First-principles data

W3Pt (Pm-3m), on the lattice of Fe3Pt by GGA-PBE => DOS near E_F (about ±0.2 eV) 0.600 states/eV per atom, mean Fermi velocity ⟨v_F⟩ 8.101 10⁵ m/s
LaBi2Pb (P4/mmm) by r2SCAN+rVV10 => DOS near E_F (about ±0.2 eV) 0.601 states/eV per atom, mean Fermi velocity ⟨v_F⟩ 6.615 10⁵ m/s
TiTaGe2 (Pmm2, orthorhombic) by SCAN => DOS near E_F (about ±0.2 eV) 0.413 states/eV per atom, mean Fermi velocity ⟨v_F⟩ 6.233 10⁵ m/s
Sc2GaBi3 (P-6m2, hexagonal), cell parameters taken from Sc2AlBi3 by GGA-PBEsol => DOS near E_F (about ±0.2 eV) 0.671 states/eV per atom
cupric oxide (P42/mmc, tetragonal), (001) plane strained biaxially by +1.5% by LDA => DOS near E_F (about ±0.2 eV) 0.546 states/eV per atom, mean Fermi velocity ⟨v_F⟩ 3.049 10⁵ m/s, strain energy per atom 2.701 meV/atom, average in-plane stress (tensile positive) 3.129 GPa
Ge2SbGaTe5 (P3m1, trigonal), uniaxial strain ∥ [0001]: +2.4%, transverse dimensions constant by AM05 => DOS near E_F (about ±0.2 eV) 0.310 states/eV per atom
RuCoSi2 (P4/mmm, tetragonal) by TPSS => DOS near E_F (about ±0.2 eV) 0.441 states/eV per atom, mean Fermi velocity ⟨v_F⟩ 3.972 10⁵ m/s
HfTa2N3 (P-3m1, trigonal) by r²SCAN => DOS near E_F (about ±0.2 eV) 0.354 states/eV per atom
Sr2TiNbO6 (P4/mmm, tetragonal), uniaxial strain ∥ [100]: +1.5% by GGA-PBE => DOS near E_F (about ±0.2 eV) 0.208 states/eV per atom, strain energy per atom 2.348 meV/atom, uniaxial stress (tension positive) 4.067 GPa
TaSnPtS6 (P3m1, trigonal) by r²SCAN => DOS near E_F (about ±0.2 eV) 0.224 states/eV per atom
ordered MnSe0.75Te0.25, atomically thin sheet, uniaxially strained by +1.5% along a shortest lattice vector, transverse dimensions unchanged by GGA-PBEsol => DOS near E_F (about ±0.2 eV) 0.474 states/eV per atom, spin polarization near the Fermi level 32.44 %, largest local spin magnetic moment μ_spin 1.585 Bohr magnetons, strain energy per atom 1.142 meV/atom, uniaxial stress as force per unit width (positive for tension) 0.919 N/m
ordered TiSi0.5Ge0.5 (Pmmm, orthorhombic) by LDA => DOS near E_F (about ±0.2 eV) 0.561 states/eV per atom
TaWS2Se2 (P3m1, trigonal), (0001) plane strained biaxially by -3% by WC => DOS near E_F (about ±0.2 eV) 0.464 states/eV per atom
Ta3Hg (Pm-3m, cubic) by GGA-PBE => DOS near E_F (about ±0.2 eV) 1.239 states/eV per atom, mean Fermi velocity ⟨v_F⟩ 3.708 10⁵ m/s
Ni4MnGe3 (I4/mmm, tetragonal), cell parameters taken from Ni4MnCu3 by GGA-PBEsol => DOS near E_F (about ±0.2 eV) 0.844 states/eV per atom, spin polarization near the Fermi level -26.87 %, largest local spin magnetic moment μ_spin 2.623 Bohr magnetons
TiPb2S4Se2 (P-3m1, trigonal), cell parameters taken from TiSn2S4Se2 by optB88-vdW => DOS near E_F (about ±0.2 eV) 0.456 states/eV per atom
titanium carbide (Fm-3m, cubic), cell parameters taken from HfC by GGA-PBE => DOS near E_F (about ±0.2 eV) 0.177 states/eV per atom, mean Fermi velocity ⟨v_F⟩ 5.295 10⁵ m/s
MoGeSi (I4mm), +1% biaxial strain in the (001) plane by LDA (remark: doubtful) => DOS near E_F (about ±0.2 eV) 0.124 states/eV per atom
RuCoNiSi6 (P3m1, trigonal), P = 4.5 GPa by r²SCAN => DOS near E_F (about ±0.2 eV) 0.300 states/eV per atom
MnFeCo6 (P4/mmm, tetragonal) by vdW-DF-cx (remark: doubtful) => DOS near E_F (about ±0.2 eV) 1.349 states/eV per atom, spin polarization near the Fermi level -29.93 %, largest local spin magnetic moment μ_spin 2.515 Bohr magnetons
Ru2Nb3C2N3 (Amm2, orthorhombic) by GGA-PBE => DOS near E_F (about ±0.2 eV) 0.434 states/eV per atom
MoTaSe4 (P-6m2, hexagonal) by rev-vdW-DF2 => DOS near E_F (about ±0.2 eV) 0.446 states/eV per atom
Be2TaVC2 (P-6m2, hexagonal), (10-10) plane strained biaxially by +1.5% by GGA-PBE => DOS near E_F (about ±0.2 eV) 0.519 states/eV per atom, strain energy per atom 5.617 meV/atom, average in-plane stress (tensile positive) 6.713 GPa
silver indium telluride (R-3m, rhombohedral) by PBE+D3 => DOS near E_F (about ±0.2 eV) 0.528 states/eV per atom, mean Fermi velocity ⟨v_F⟩ 6.402 10⁵ m/s
Co3ZnSi5 (P3m1, trigonal) by r²SCAN => DOS near E_F (about ±0.2 eV) 0.461 states/eV per atom
nickel phosphorus trisulfide (C2/m, monoclinic) by vdW-DF-cx (remark: not the ground state) => DOS near E_F (about ±0.2 eV) 0.664 states/eV per atom, spin polarization near the Fermi level 6.47 %, largest local spin magnetic moment μ_spin 0.817 Bohr magnetons; vs expt.: ordered moment = 1.05 μB (monoclinic layered honeycomb, for Ni, quoted from earlier experiment)
BaSrNb2O6 (Fm-3m, cubic), under biaxial strain of +1.5% in the (001) plane, other dimensions fixed by GGA-PBE => DOS near E_F (about ±0.2 eV) 0.249 states/eV per atom
PbSrIr2O6 (P-6m2, hexagonal) by r²SCAN => DOS near E_F (about ±0.2 eV) 0.460 states/eV per atom
TaW2N3 (P-6m2, hexagonal) by GGA-PBE => DOS near E_F (about ±0.2 eV) 0.403 states/eV per atom
FeCoNi (P3m1, trigonal) by GGA-PBE => DOS near E_F (about ±0.2 eV) 0.973 states/eV per atom, mean Fermi velocity ⟨v_F⟩ 2.664 10⁵ m/s, spin polarization near the Fermi level -66.94 %, largest local spin magnetic moment μ_spin 2.629 Bohr magnetons
Ag2InN2I (I-4m2), +0.5% biaxial strain in the (001) plane by GGA-PBEsol => DOS near E_F (about ±0.2 eV) 0.330 states/eV per atom, strain energy per atom 0.598 meV/atom, average in-plane stress (tensile positive) 1.120 GPa
WVS2Te2 (P-6m2) by r²SCAN => DOS near E_F (about ±0.2 eV) 0.269 states/eV per atom, spin polarization near the Fermi level -80.97 %, largest local spin magnetic moment μ_spin 0.965 Bohr magnetons